crystal & symmetry & system & method & calculated band-gap energy [eV] & experiment \\
\hline
CsNaTeSe & P3m1 & - & MS1 & 0.97 & - \\
Mo$_{2}$As$_{3}$ & C2/m & uniaxial [001] strain of +2% & r2SCAN & 0.00 & - \\
greenockite (CdS) & - & +1.5% shear deformation between [0001] and [11$\bar{2}$0] & HSE06 & 2.18 & unstrained CdS (P63mc): band gap 2.5 eV \\
Cs$_{4}$CdZnSn$_{2}$ & C2/m & lattice parameters set to Rb$_{4}$CdZnSn$_{2}$ values & HSE06 & 0.51 & - \\
MgSn2P2 & R-3m & - & OFR2 & 0.00 & - \\
rhombohedral BaBiO$_{3}$ & - & uniaxial [0001] strain of -2% & HSE06 & 1.04 & - \\
CeRuBiO & P4/nmm & - & r2SCAN+SOC & 0.00 & - \\
Ca$_{2}$SnSe$_{4}$ & Cmmm & - & GW (G₀W₀@r2SCAN) & 1.64 & - \\